Calculated properties

With RPBE, we obtain for MgZn₂Se₃ in Imm2 a hole mass (harmonic mean over directions) of 0.329 m_e.
Calculations on LaNbO₄ in P4̄m2 (using the YNbO₄ cell parameters) with DFT (PBE) yield a calculated band gap of 1.25 eV. In the lab, unstrained LaNbO4 (monoclinic fergusonite, C2/c) shows a band gap of 4.35 eV (powder, UV-vis diffuse reflectance).
With MACE-MPA-0 (machine-learned potential), we obtain for LaAgTi₂O₆ in P4/mmm a shear modulus (Hill average) of 82.41 GPa, a Young's modulus (Hill average) of 216.5 GPa, an elastic constant C11 of 320.2 GPa, an elastic constant C12 of 110.4 GPa, an elastic constant C13 of 142.0 GPa and an elastic constant C33 of 310.9 GPa.
With PET-OMat-S (machine-learned potential), we obtain for YCo₄Al₈ in I4/mmm an elastic constant C44 of 65.13 GPa, a Poisson's ratio (Hill average) of 0.235, a longitudinal speed of sound in a polycrystal of 6.973 km/s, a transverse speed of sound in a polycrystal of 4.103 km/s and an elastic Debye temperature of 558.2 K.
With DFT (PBE), we obtain for Al₂Cu in I4/mmm (-1% strain applied along the [100] axis) a volume of 14.6 Å³/atom. Experimentally, unstrained Al2Cu (I4/mcm) has a volume of 14.96 Å³/atom (diffraction).
Calculations on Hg₄SSeTe₂ in P4̄2m with Stillinger-Weber (force field) yield a volume of 30.0 Å³/atom.
With DFT (PBEsol), we obtain for zinc-blende CdTe in F-43m (+3% shear strain between [110] and [001]) (remark: without LO-TO splitting) a highest zone-center phonon frequency of 142 cm-1. Experiment gives unstrained CdTe (F-43m) a highest zone-centre phonon of 141 cm⁻¹ (Raman scattering).
Calculations on SiC in Imm2 with MACE-MPA-0 (machine-learned potential) yield a volume of 11.4 Å³/atom. Experimentally, SiC (R3m) has a volume of 10.36 Å³/atom (diffraction).
With PBE+U, we obtain for Rb3Mn2VO8 in P-3m1 a volume of 16.2 Å³/atom.
Calculations on halite (NaCl) with GW (G0W0@LDA) yield a calculated smallest direct gap of 8.155 eV. In the lab, NaCl (Fm-3m) shows a band gap of 8.5 eV (rock-salt, approximate).
Calculations on MoN in P63/mmc (-1% biaxial strain in the (0001) plane) with PBE+rVV10L yield a volume of 9.9 Å³/atom. As measured, unstrained MoN (P63mc) has a volume of 10.01 Å³/atom (diffraction).
With PET-OMat-S (machine-learned potential), we obtain for antiperovskite Sc₃InN in Pm3̄m (+1% isotropic strain within the (001) plane) a volume of 18.2 Å³/atom. Experimentally, unstrained Sc3InN (Pm-3m) has a volume of 17.60 Å³/atom (diffraction).
Calculations on ZrGeO₄ in P2/c with DFT (PBE) yield a mean distance from the Ge site to its 6 nearest neighbours of 1.951 Å.
With DFT (PBE), we obtain for Al2PSb in R3m (-0.5% biaxial strain in the (0001) plane) (remark: without LO-TO splitting) a highest zone-center phonon frequency of 406 cm-1.
Calculations on Sr₂ZrTiO₆ in I4/m (+3% isotropic strain within the (110) plane) with DFT (PBE) (remark: doubtful) yield a hole mass (harmonic mean over directions) of 1.867 m_e.
With hybrid DFT (HSE06), we obtain for rutile MoO₂ a largest spin moment on one atom of 1.172 μB.
With DFT (PBEsol), we obtain for RbInS2 in I4/mcm a bulk modulus of 25 GPa.
Calculations on SnGe3Si2N8 in Pm (-1.6% uniaxial strain along [010]) with DFT (PBEsol) yield a longest distance from N to its first shell of neighbours of 2.007 Å and a mean transverse strain of 0.317 %.
With DFT (PBEsol), we obtain for Li2AgIn in F-43m a formation energy of -0.31 eV/atom.
With BLYP, we obtain for ordered RbBr₀.₅I₀.₅ in P4/mmm a volume of 50.4 Å³/atom.
With DFT (r2SCAN), we obtain for Li5Sb in R32 (+1.6% biaxial strain in the (0001) plane) a calculated band gap of 0.00 eV.
Calculations on ZrTaC₂ in R3̄m with DFT (PBEsol) (remark: doubtful) yield a lattice constant c of 15.82 Å.
Calculations on Ga3AlN4 in Pm with GW (G0W0@PBE) yield a calculated smallest direct gap of 3.682 eV. As measured, Ga3AlN4 (alloy, P63mc) has a band gap of 3.95 eV (film, 106 nm, 300 K, spectroscopic ellipsometry).
Calculations on In₄Ga₂As₃Sb₃ in C2 (+1.2% strain applied along the [001] axis) with DFT (PBEsol) yield a volume of 29.3 Å³/atom.